Compound; Space group; System; Functional; Remark; Result; experimental value
TaTi2Se6; C2/m; on the lattice of TaSn2Se6; HSE06+D3(BJ); -; "density of states within about 0.2 eV of the Fermi level 0.204 states/eV per atom; spin polarisation near the Fermi level 70.93 %; largest spin moment on one atom 0.395 μB"; -
Fe₃Co₄Ga₂; P3̄m1, no. 164; -; DFT-HSE06; -; "density of states within about 0.2 eV of the Fermi level 0.264 states/eV per atom; spin polarisation near the Fermi level -12.12 %; largest spin moment on one atom 3.288 μB"; -
monoclinic Bi₂O₃; -; ε_[100] = +2%, uniaxial; DFT-PBEsol; -; volume 16.3 Å³ per atom; unstrained Bi2O3 (P21/c): volume = 16.47 Å³/atom (diffraction)
A15 Cr₃Ge; -; ε_[111] = +1%, uniaxial; DFT (LDA); -; density of states within about 0.2 eV of the Fermi level 0.759 states/eV per atom; -
HgAl₄P₄Te; R3m, no. 160; -; DFT-r2SCAN; -; volume 22.8 Å³ per atom; -
BaSrLa₂N₂O₂; R3m, no. 160; R3m-ordered, unlike-pair fraction 10%; optB88-vdW; doubtful: it includes the strain energy of another functional's geometry; formation energy -2.32 eV per atom; -
PuPt₂; Fd3̄m, no. 227; -; DFT-HSE06; -; "density of states within about 0.2 eV of the Fermi level 0.712 states/eV per atom; spin polarisation near the Fermi level 52.45 %; largest spin moment on one atom 5.057 μB"; -
TlLiIrCl₆; P312, no. 149; -; DFT-HSE06; -; calculated band gap 0.00 eV; -